DFT results

1. CClF₃ [#36], at 4 GPa: HSE06+D3 first-shell F bond distance (max.) 1.332 Å, (V − V_0)/V_0 -22.60 %
2. α-W2C [P-3m1]: DFT-r2SCAN bulk resistivity at room temperature 16.4 μΩ cm; vs expt.: W2C (Fe2N type, P63/mmc): resistivity = 81 μΩ cm
3. CuAl2-type FeGe₂: DFT-PBEsol near-Fermi-level density of states (DOS, window half-width ≈ 0.2 eV) 0.494 states/eV per atom, spin polarisation in the vicinity of the Fermi level -25.83 %, maximum spin magnetic moment on a single atom 1.181 Bohr magnetons; vs expt.: ordered moment = 1.2 μB (tetragonal Al2Cu type, for Fe)
4. Zr₄B₂TeSe [#187], on the lattice of Zr4C2TeSe: TPSS near-Fermi-level density of states (DOS, window half-width ≈ 0.2 eV) 0.506 states/eV per atom
5. Zr₂TaAuN [#123]: WC near-Fermi-level density of states (DOS, window half-width ≈ 0.2 eV) 0.554 states/eV per atom
6. LiCuGa₂Se₃S [#8]: TM (remark: doubtful: it includes the strain energy of another functional's geometry) LiCuGa₂Se₄–LiCuGa₂S₄ mixing energy (I4̄2m endmembers as reference) 2.376 meV per atom
7. K4SeSO6 [P3m1], -3% biaxial strain in the (0001) plane, other dimensions held: DFT-r2SCAN (remark: without LO-TO splitting) ω_max(Γ) 984 cm^-1
8. Hf₂Pt₂Se₇Te [#156], at 8 GPa: DFT-HSE06 calculated E_gap 0.00 eV